## CoAsO4 [C2/m]
r2SCAN+D3(BJ) results
volume: 10.3 Å^3/atom

## BiCuPb [F-43m]
DFT (LDA) results
bulk modulus K: 69 GPa

## ordered AuAlSe₁.₅Te₀.₅ [C2]
DFT-PBEsol results
remark: doubtful
hole conductivity effective mass (directional harmonic mean): 0.590 m_e

## Nb5Ir [Cmmm]
r2SCAN-L results
volume: 17.4 Å^3/atom

## Ga4P3As [P3m1]
DFT-PBEsol results
volume: 20.7 Å^3/atom

## BiKSe₂ [R3m], at 4.5 GPa
DFT-HSE06 results
calculated smallest valence-to-conduction band gap at the same k-point: 2.073 eV
experiment: BiKSe2 (alloy, Fm-3m) at ambient pressure: band gap 0.84 eV (diffuse reflectance)

## Cu₃S₂Te₂V [Cmm2]
M06 results
calculated energy gap: 1.93 eV

## CaGePt [P6₃/mmc]
GAM results
remark: doubtful: it relaxed to a cell whose proportions differ from the given one's by over 8%
density of states N(E) averaged over approximately E_F ± 0.2 eV: 0.485 states/eV per atom

## iron(IV) fluoride (FeF₄) [Cmmm], +0.75% uniaxial strain along [100]
LC-ωPBE results
remark: not the ground state
net magnetization: 0.00 μB/atom

## Sn5S2Se2Te [R3m], +2.4% biaxial strain in the (10-10) plane, other dimensions held
HSE03 results
remark: doubtful: the cells may differ in a second way, such as a distortion that only some of them made, so their differences needn't come from the stated change
calculated smallest valence-to-conduction band gap at the same k-point: 0.402 eV
elastic strain energy: 7.498 meV per atom

## Ba2HfOS3 [Immm]
DFT-HSE06 results
lowest zone-centre optic mode frequency (negative when imaginary): 11.29 1/cm

## AsAuSi [R3m]
PBE0 results
calculated smallest valence-to-conduction band gap at the same k-point: 2.551 eV

## CuIn₂ [P4/mmm]
BEEF-vdW results
density of states N(E) averaged over approximately E_F ± 0.2 eV: 0.383 states/eV per atom
Fermi-surface average of v_F: 11.15 10⁵ m/s

## BaGa₃Zn [I-4m2]
r2SCAN-L results
volume: 22.1 Å^3/atom

## HfIrLiSn [F-43m]
DFT-PBEsol results
elastic stiffness constant C44: 111.8 GPa
VRH Poisson's ratio: 0.279
longitudinal wave velocity of the polycrystalline aggregate: 4.601 km s⁻¹
shear sound speed (polycrystalline): 2.548 km s⁻¹
θ_D from the mean sound velocity: 333.1 K

## NbNi5 [F-43m], at 6 GPa
r2SCAN+rVV10 results
density of states N(E) averaged over approximately E_F ± 0.2 eV: 0.696 states/eV per atom

## Cs₃LaS₆Sc₂ [Cm]
DFT (LDA) results
remark: doubtful
CBM effective mass: 0.62 m_e

## Al₄CuIrTa₄ [Amm2]
DFT-PBEsol results
ΔH_f: -0.31 eV per atom

## Sr2CuGe [Amm2]
WC results
density of states N(E) averaged over approximately E_F ± 0.2 eV: 0.591 states/eV per atom
Fermi-surface average of v_F: 3.480 10⁵ m/s

## FINa [I4/mmm]
DFT-HSE06 results
calculated energy gap: 1.21 eV

## Y₄Zr [I4/m]
HISS results
calculated energy gap: 0.00 eV

## GeMgRb₂Te₄ [I-42m], +1.6% biaxial strain in the (100) plane
DFT (LDA) results
elastic strain energy: 2.479 meV per atom
direction-averaged in-plane stress σ_ip (positive for tension): 0.741 GPa

## CdSnZn2Te4 [C2/m]
DFT-HSE06 results
ΔH_f: -0.32 eV per atom

## ordered AgAlSe₁.₅S₀.₅ [C2]
PET-OMAD-S (machine-learned potential) results
Hill shear modulus: 16.23 GPa
Hill Young's modulus E_H: 43.38 GPa
highest zone-center phonon frequency of the computed cell: 408.3 1/cm
enthalpy of mixing ΔH_mix from the I-42d end members AgAlSe₂ and AgAlS₂: 1.963 meV per atom
VRH Poisson's ratio: 0.336
longitudinal wave velocity of the polycrystalline aggregate: 3.686 km s⁻¹

## Cd5STe4 [R3m]
HSE03+SOC results
calculated smallest valence-to-conduction band gap at the same k-point: 0.663 eV

## Fr2Mn2BrCl5 [Amm2], +0.8% uniaxial strain along [100]
RS-DDH results
remark: not the ground state
calculated energy gap: 5.71 eV

## Bi₂O₈SrZr [C2/m]
DFT-PBEsol results
remark: doubtful: it relaxed to a cell whose proportions differ from the given one's by over 8%
volume: 14.4 Å^3/atom

## ordered Mo₀.₂₅W₀.₇₅O₃ [Pm], +1.6% biaxial strain in the (001) plane, other dimensions held
DFT-r2SCAN results
remark: doubtful: two programs disagree under PBEsol
calculated smallest valence-to-conduction band gap at the same k-point: 1.442 eV

## CaMnO₆Si₂ [R-3], -1% uniaxial strain along [11-20]
rigid-ion Morse (force field) results
volume: 12.2 Å^3/atom
experiment: unstrained CaMnO6Si2 (C2/c): volume 11.48 Å³/atom (diffraction)

## Ca₂F₆Sr [P-31m]
HISS results
calculated energy gap: 9.98 eV

## LaSe₆Sr₂Ta [R-3]
DFT-HSE06 results
calculated energy gap: 1.44 eV

## BaCaCu2AsP [C2/m]
r2SCAN+SOC results
remark: doubtful: it includes the strain energy of another functional's geometry
ΔH_f: -0.93 eV per atom